{"compound": "lithium thioindate (LiInS₂)", "space_group": "P-4m2, No. 115", "method": "DFT (r2SCAN)", "V/N [A^3/atom]": 22.7, "experiment": "LiInS2 (Pna21): volume = 22.43 Å³/atom (diffraction)"}
{"compound": "CaMn₂Si₂N", "space_group": "I4/mmm, No. 139", "method": "hybrid DFT (HSE06)", "remark": "not the ground state; doubtful", "V/N [A^3/atom]": 16.1}
{"compound": "PbO2", "space_group": "C2/m", "method": "r2SCAN+SOC", "V/N [A^3/atom]": 14.7, "experiment": "PbO2 (P42/mnm): volume = 13.88 Å³/atom (diffraction)"}
{"compound": "MoW₃", "space_group": "P4/mmm, No. 123", "method": "AM05", "V/N [A^3/atom]": 15.6}
{"compound": "SrCaMg₄Si₂Sn₂", "space_group": "Amm2, No. 38", "method": "DFT (r2SCAN)", "V/N [A^3/atom]": 24.7}
{"compound": "Au₅Zn", "space_group": "P2/m, No. 10", "method": "PET-MAD-S 1.6 (machine-learned potential)", "V/N [A^3/atom]": 17.2}
{"compound": "CsRbThSrS₄", "space_group": "P2/m, No. 10", "method": "MACE-MPA-0 (machine-learned potential)", "V/N [A^3/atom]": 32.2}
{"compound": "MnGaP2O8", "space_group": "C2", "method": "hybrid DFT (HSE06)", "V/N [A^3/atom]": 14.3}
{"compound": "Ga2Sc3N5", "space_group": "R3m", "method": "DFT-PBEsol", "V/N [A^3/atom]": 13.1}
{"compound": "WC-type NbN", "space_group": "P-6m2", "method": "DFT (LDA)", "V/N [A^3/atom]": 10.7, "experiment": "volume = 10.44 Å³/atom (diffraction)"}
{"compound": "ScLiSe₂", "space_group": "R3m, No. 160", "method": "PET-OMAD-S (machine-learned potential)", "V/N [A^3/atom]": 22.1}
{"compound": "HfNbN2", "space_group": "P63/mmc", "method": "DFT-PBEsol", "V/N [A^3/atom]": 10.9}
{"compound": "Y₄InAl", "space_group": "P-6m2, No. 187", "method": "hybrid DFT (HSE06)", "V/N [A^3/atom]": 27.7}
{"compound": "CaSiP₂O₈", "space_group": "C2/m, No. 12", "method": "MACE-MPA-0 (machine-learned potential)", "V/N [A^3/atom]": 11.5}
{"compound": "Ga8As7Sb", "space_group": "P-4m2", "method": "DFT (r2SCAN)", "V/N [A^3/atom]": 23.5}
{"compound": "HfTi₂N", "space_group": "Cmmm, No. 65", "method": "DFT (LDA)", "V/N [A^3/atom]": 14.1}
{"compound": "Cd₂ZnO₃", "space_group": "Cc, No. 9", "method": "DFT (r2SCAN)", "V/N [A^3/atom]": 14.6}
{"compound": "h-HfRuP", "method": "r2SCAN+rVV10", "V/N [A^3/atom]": 14.8}
{"compound": "CdZn₃Se₄", "space_group": "P-4m2, No. 115", "method": "DFT (LDA)", "V/N [A^3/atom]": 23.0}
{"compound": "TiNbGa₂As₂", "space_group": "P4mm, No. 99", "method": "BEEF-vdW", "V/N [A^3/atom]": 17.3}
{"compound": "ZrTaFe2", "space_group": "P4/mmm", "method": "PET-OMat-S (machine-learned potential)", "V/N [A^3/atom]": 15.2}
{"compound": "AgHg₂GaSe₃S", "space_group": "Cm, No. 8", "method": "DFT (r2SCAN)", "V/N [A^3/atom]": 26.2}
{"compound": "ScZnAu₄", "space_group": "Cmmm, No. 65", "method": "DFT (r2SCAN)", "V/N [A^3/atom]": 17.5}
{"compound": "MgPd₂Sn", "space_group": "Fm-3m, No. 225", "method": "DFT (LDA)", "V/N [A^3/atom]": 16.0}
{"compound": "cobalt monoboride (CoB)", "space_group": "Cmcm, No. 63", "method": "DFT-PBEsol", "V/N [A^3/atom]": 7.6, "experiment": "CoB (Pnma): volume = 7.86 Å³/atom (diffraction)"}
{"compound": "YScPd₂", "space_group": "Fm-3m, No. 225", "method": "DFT (r2SCAN)", "V/N [A^3/atom]": 19.7}
{"compound": "CsCaCO₃F", "space_group": "P-6m2, No. 187", "method": "SevenNet-l3i5 (machine-learned potential)", "V/N [A^3/atom]": 16.7, "experiment": "CsCaCO3F (P-62m): volume = 16.19 Å³/atom (293 K, diffraction)"}
{"compound": "aluminum tetraoxycarbide (Al₄CO₄)", "space_group": "Cmc2₁, No. 36", "system": "-2% uniaxial strain along [010]", "method": "DFT (r2SCAN)", "V/N [A^3/atom]": 12.3, "experiment": "unstrained Al4CO4 (Cmc21): volume = 12.46 Å³/atom (diffraction)"}
{"compound": "HfSiCSn", "space_group": "P3m1, No. 156", "method": "MACE-MPA-0 (machine-learned potential)", "V/N [A^3/atom]": 18.7}
{"compound": "KCu₃SSe", "space_group": "P3m1, No. 156", "method": "r2SCAN+SOC", "V/N [A^3/atom]": 24.3}
{"compound": "NiTi", "space_group": "P21/m", "system": "-2% uniaxial strain along [100]", "method": "hybrid DFT (HSE06)", "V/N [A^3/atom]": 13.3, "experiment": "unstrained NiTi (P21/m): volume = 13.64 Å³/atom (diffraction)"}
{"compound": "Ti2S", "space_group": "P63/mmc", "method": "LAK", "V/N [A^3/atom]": 16.5, "experiment": "Ti2S (Pnnm): volume = 14.72 Å³/atom (diffraction)"}